DFT results

CuNiSc (space group I4mm, #107) by HSE06 hybrid DFT => density of states within about 0.2 eV of the Fermi level 0.523 states/eV per atom, mean Fermi velocity 4.680 10⁵ m/s
SrCaGa4 (space group F-43m) by v2-sregTM => density of states within about 0.4 eV of the Fermi level 0.459 states/eV per atom
HfGe2BiO8, (100)-oriented slab, thickness ≈ 10 Å by DFT (PBEsol) => density of states within about 0.2 eV of the Fermi level 0.207 states/eV per atom
ordered SnSe0.75S0.25 (space group Cm, #8) by mBEEF => calculated band gap 0.51 eV; vs experiment: SnSe0.75S0.25 (alloy, Pnma): band gap 0.94 eV (300 K)